At the PBE+rVV10L level, Ge$_2$Ga$_2$Se$_5$ in P-3m1 shows a N(E) within ~0.2 eV of E$_F$ of 0.181 states/eV per atom.
According to PBE+U, Sr$_2$InCrO$_5$ in Ima2 has a unit-cell edge length a of 16.20 angstrom, a b lattice parameter of 5.770 angstrom and a lattice parameter c of 5.617 angstrom.
According to rev-vdW-DF2, PbSiPAs in R3m (at 8 GPa) has a mean Fermi speed of 10.78 10⁵ m/s.
According to PBEsol, FeCuBC in Amm2 (remark: not the ground state) has a magnetization M of 0.27 μ_B/atom.
According to MEAM (force field), MnFeNi$_6$ in P4/mmm ((001) in-plane biaxial strain of +1.6%) has a V/N of 11.4 Å³ per atom.
According to PBE+U, AgVTiO$_4$ in Cmcm has a maximum local spin moment of 1.820 Bohr magnetons.
According to CHGNet 0.3.0 (machine-learned potential), B2 YZn has an aggregate compressional wave velocity V$_P$ of 3.493 km s⁻¹, a polycrystalline shear wave velocity of 1.356 km s⁻¹ and a Debye temperature (elastic) of 160.8 K. In experiments on YZn (Pm-3m), the Debye temperature is 307 K (from the elastic constants, on a single crystal).
At the GFN1-xTB (tight binding) level, GeBi$_4$Te$_7$ in P-3m1 (+6.75% [1-100]/[0001] shear strain) shows an energy difference ΔE with respect to the unstrained lattice of 18.72 meV per atom and a shear stress of 3.075 GPa.